Computed values

optPBE-vdW gives Fe4Pt5Ni (P4/mmm) (at 3 GPa) a net spin moment of 1.38 μ_B/atom.
r2SCAN meta-GGA predicts that Ga4AlInN6 (R3) has a theoretical density of 5.882 g/cm³, an avg. NN distance rNN of 1.939 Å, a lattice constant a of 5.603 Å, a c lattice constant of 15.72 Å and an average of the 4 shortest interatomic distances from the In site of 2.128 Å.
r2SCAN meta-GGA predicts that RbNbBr3 (P63/mmc) has a theoretical density of 4.601 g/cm³, an avg. NN distance rNN of 2.876 Å, a lattice constant a of 8.090 Å, a c lattice constant of 5.324 Å and an average of the 6 shortest interatomic distances from the Nb site of 2.713 Å.
HSE06+D3(BJ) gives 4Hc-TaSe2 (P63mc) a N(E) within ~0.4 eV of EF of 0.512 states/eV per atom.
DFT (PBEsol) gives Pt4NiCu5 (P4/mmm) a N(E) within ~0.2 eV of EF of 1.034 states/eV per atom, a spin polarization near the Fermi level of -17.68 % and a maximum atom-resolved spin moment of 0.267 Bohr magnetons.
DFT (PBEsol) predicts that Mg2Ti4CN (P-3m1) (-1% uniaxial strain along [0001]) has a N(E) within ~0.2 eV of EF of 0.707 states/eV per atom, an E_strain of 0.921 meV atom⁻¹ and a uniaxial stress (+ tensile, − compressive) of -1.980 GPa.
rVV10 gives C4H4Cl2HgN2O (P21/c) (under 1.5 GPa pressure) an average electron effective mass of 1.71 m₀.
vdW-DF gives VMoWReSe8 (Pmm2) a N(E) within ~0.4 eV of EF of 0.541 states/eV per atom.
DFT (PBEsol) predicts that Heusler-type trimanganese silicide (biaxial ε∥ = +0.5%, (001) plane) (remark: doubtful) has a volume of 10.8 Å3/atom. As measured, unstrained Mn3Si (Fm-3m) has a volume of 11.67 Å³/atom (diffraction).
HSE06 hybrid DFT gives FeCoPd4Ni10 (C2/m) (+1% uniaxial deformation along [010], cell otherwise fixed) a N(E) within ~0.4 eV of EF of 0.323 states/eV per atom, a spin polarization near the Fermi level of -34.13 % and a maximum atom-resolved spin moment of 3.411 Bohr magnetons.
TASK gives CuBiO2 (P63/mmc) a mh* (harmonic average over directions) of 1.519 m₀.
GW (G₀W₀@HSE06) gives Ge2H7NS (Cc) a theoretical electronic band gap of 5.09 eV.
PET-OMat-S (machine-learned potential) gives MnFeCo2Ni4 (Pmm2) a volume of 11.1 Å3/atom.
SevenNet-l3i5 (machine-learned potential) predicts that Ru4Ir5 (I4/mmm) has a modulus of rigidity (Hill average) of 123.4 GPa, a Hill-averaged Young's modulus of 331.2 GPa, an elastic stiffness constant C11 of 552.1 GPa, an elastic stiffness constant C12 of 190.0 GPa, an elastic stiffness constant C13 of 300.1 GPa and an elastic stiffness constant C33 of 455.2 GPa.
r2SCAN-L gives FePt6Ag (P4/mmm) (remark: doubtful: it includes the strain energy of another functional's geometry) a ΔEf of -0.09 eV atom⁻¹.
DFT (PBEsol) gives Sr2Nb3O8 (C2/m) a volume of 14.1 Å3/atom.
DFT (PBEsol) gives SrZnSn2 (Cmcm) (on the lattice of SrAuSn2) a N(E) within ~0.2 eV of EF of 0.358 states/eV per atom.
SevenNet-l3i5 (machine-learned potential) predicts that Co2RhNi2Al5 (P4mm) has a volume of 12.3 Å3/atom.
r2SCAN meta-GGA predicts that Ga5AlN2Sb4 (C2) has a N(E) within ~0.4 eV of EF of 0.161 states/eV per atom.
revTPSS predicts that ZrTiGeSi3 (C2) (uniaxially strained by +1.2% along [001]) has a N(E) within ~0.2 eV of EF of 0.363 states/eV per atom.
MACE-MPA-0 (machine-learned potential) predicts that Ti2HfIr2CoAl2 (P-4m2) has a volume of 15.2 Å3/atom.
DFT (PBEsol) predicts that Ca4N2Se (Cmcm) has a volume of 19.3 Å3/atom.
r2SCAN meta-GGA gives Ca2FeRh3 (R-3m) (remark: not the ground state) a net spin moment of 0.00 μ_B/atom.
r2SCAN+D3(BJ) gives C18H4Cl4Sb4S4 (P-1) (remark: doubtful: the cells may differ in a second way, such as a distortion that only some of them made, so their differences needn't come from the stated change) an average electron effective mass of 1.47 m₀.